Within r²SCAN, tetragonal FeMnYSi2 [I-4m2, No. 119] is found to have a site magnetic moment (max.) of 2.98 Bohr magnetons, a magnetization of 0.00 T, a spin polarization ratio at the Fermi energy (absolute value) of 0.00 % and an energy advantage of parallel spin alignment over the best alternative arrangement of -4 meV per magnetic atom.
Within HSEsol, triclinic MoSc22LuSe24S24 [P1, No. 1] (remark: the magnetic order is undecided) is found to have a site magnetic moment (max.) of 1.87 Bohr magnetons and a magnetization of 0.02 T.
Experiment gives MoVO5 (P4/n) an ordered moment of 0.41 μB (for V, 2 K, neutron powder diffraction). orthorhombic MoVO5 [Pnma, No. 62] was studied in r²SCAN, where its site magnetic moment (max.) equals 0.47 Bohr magnetons, its magnetization equals 0.00 T and its energy advantage of parallel spin alignment over the best alternative arrangement equals -2 meV per magnetic atom.
Within r²SCAN, trigonal Pt9Ni20 [P-3, No. 147] (remark: the magnetic order is undecided) is found to have a site magnetic moment (max.) of 0.84 Bohr magnetons, a magnetization of 0.56 T, a spin polarization ratio at the Fermi energy (absolute value) of 60 % and an energy advantage of parallel spin alignment over the best alternative arrangement of 1 meV per magnetic atom.
As measured, Ni2Li3SbO6 (C2/m) has an ordered moment of 1.62 μB (for Ni, low-temperature neutron powder diffraction). Within r2SCAN+U, orthorhombic Ni2Li3SbO6 [Fddd, No. 70] is found to have a site magnetic moment (max.) of 1.68 Bohr magnetons, a magnetization of 0.00 T and an energy advantage of parallel spin alignment over the best alternative arrangement of -40 meV per magnetic atom.
triclinic W5PuLa12O36 [P-1, No. 2] was studied in r²SCAN, where its site magnetic moment (max.) equals 1.97 Bohr magnetons and its magnetization equals 0.03 T.
Within r2SCAN+U, Y2Cu2O5 [Pnma] is found to have a site magnetic moment (max.) of 0.62 Bohr magnetons, a magnetization of 0.00 T and an energy advantage of parallel spin alignment over the best alternative arrangement of -42 meV per magnetic atom.
tetragonal BeFe4GeB2 [I4/mcm, No. 140] was studied in r²SCAN, where its site magnetic moment (max.) equals 1.91 Bohr magnetons, its magnetization equals 0.00 T, its spin polarization ratio at the Fermi energy (absolute value) equals 0.00 % and its energy advantage of parallel spin alignment over the best alternative arrangement equals -63 meV per magnetic atom.
rhombohedral Ir8Bi3Sr9O36 [R3, No. 146] was studied in r²SCAN, where its site magnetic moment (max.) equals 1.01 Bohr magnetons and its magnetization equals 0.00 T.
AgCuReCl6 [R3] was studied in r2SCAN+rVV10, where its site magnetic moment (max.) equals 1.70 Bohr magnetons, its magnetization equals 0.00 T and its energy advantage of parallel spin alignment over the best alternative arrangement equals -16 meV per magnetic atom.
monoclinic Mn5Ge4O18 [C2/m, No. 12] was studied in r²SCAN (remark: the magnetic order is undecided), where its site magnetic moment (max.) equals 2.57 Bohr magnetons, its magnetization equals 0.11 T and its energy advantage of parallel spin alignment over the best alternative arrangement equals -18 meV per magnetic atom.
Measurements on WCuO4 (triclinic cuproscheelite, P-1) find an ordered moment of 0.67 μB (for Cu). orthorhombic WCuO4 [Cmmm, No. 65] was studied in r2SCAN+U, where its site magnetic moment (max.) equals 0.66 Bohr magnetons, its magnetization equals 0.00 T and its energy advantage of parallel spin alignment over the best alternative arrangement equals -28 meV per magnetic atom.
Within GGA-PBEsol, triclinic Mo6NbSe8 [P1, No. 1] (remark: the magnetic order is undecided) is found to have a site magnetic moment (max.) of 0.19 Bohr magnetons, a magnetization of 0.00 T, a spin polarization ratio at the Fermi energy (absolute value) of 0.00 % and an energy advantage of parallel spin alignment over the best alternative arrangement of -1 meV per magnetic atom.
Within r²SCAN, VW12Pb [P4/nmm] (remark: the magnetic order is undecided) is found to have a site magnetic moment (max.) of 1.41 Bohr magnetons, a magnetization of 0.03 T, a spin polarization ratio at the Fermi energy (absolute value) of 2 % and an energy advantage of parallel spin alignment over the best alternative arrangement of 1 meV per magnetic atom.
orthorhombic MnTiSi4 [F222, No. 22] was studied in r²SCAN, where its site magnetic moment (max.) equals 1.83 Bohr magnetons, its magnetization equals 0.00 T, its spin polarization ratio at the Fermi energy (absolute value) equals 0.00 % and its energy advantage of parallel spin alignment over the best alternative arrangement equals -9 meV per magnetic atom.
Within r²SCAN, Zn8FeGa3O9N3 [P1] (remark: the magnetic order is undecided) is found to have a site magnetic moment (max.) of 3.25 Bohr magnetons and an energy advantage of parallel spin alignment over the best alternative arrangement of -3 meV per magnetic atom.
Within r²SCAN, cubic TcPtP8F24 [P-43m, No. 215] (remark: the magnetic order is undecided) is found to have a site magnetic moment (max.) of 0.96 Bohr magnetons and a magnetization of 0.06 T.
Within r2SCAN+rVV10, rhombohedral VNa2Cl6 [R-3, No. 148] is found to have a site magnetic moment (max.) of 0.95 Bohr magnetons, a magnetization of 0.06 T and an energy advantage of parallel spin alignment over the best alternative arrangement of 1 meV per magnetic atom.
orthorhombic CdAgZr [Pnma, No. 62] was studied in r²SCAN, where its site magnetic moment (max.) equals 0.48 Bohr magnetons, its magnetization equals 0.00 T, its spin polarization ratio at the Fermi energy (absolute value) equals 0.00 % and its energy advantage of parallel spin alignment over the best alternative arrangement equals -9.8 meV per magnetic atom.
Within SCAN, cubic Pt2Hg2O7 [Fd-3m, No. 227] (remark: the magnetic order is undecided) is found to have a site magnetic moment (max.) of 0.13 Bohr magnetons, a magnetization of 0.04 T, a spin polarization ratio at the Fermi energy (absolute value) of 6 % and an energy advantage of parallel spin alignment over the best alternative arrangement of 1 meV per magnetic atom.
Within r2SCAN+rVV10, monoclinic Ta10Te5Se13 [Cm, No. 8] is found to have a site magnetic moment (max.) of 1.09 Bohr magnetons, a magnetization of 0.00 T, a spin polarization ratio at the Fermi energy (absolute value) of 0.00 % and an energy advantage of parallel spin alignment over the best alternative arrangement of -4 meV per magnetic atom.
Within r2SCAN+U, triclinic V2LuO6 [P-1, No. 2] is found to have a site magnetic moment (max.) of 0.70 Bohr magnetons and a magnetization of 0.00 T.
BaCu2O(AsO4) [P212121] was studied in r²SCAN (remark: the magnetic order is undecided), where its site magnetic moment (max.) equals 0.64 Bohr magnetons, its magnetization equals 0.09 T and its energy advantage of parallel spin alignment over the best alternative arrangement equals 0.0 meV per magnetic atom.
Within r2SCAN+U, tetragonal FeCdMg30O32 [P4/mmm, No. 123] is found to have a site magnetic moment (max.) of 3.36 Bohr magnetons, a magnetization of 0.08 T and an energy advantage of parallel spin alignment over the best alternative arrangement of 1 meV per magnetic atom.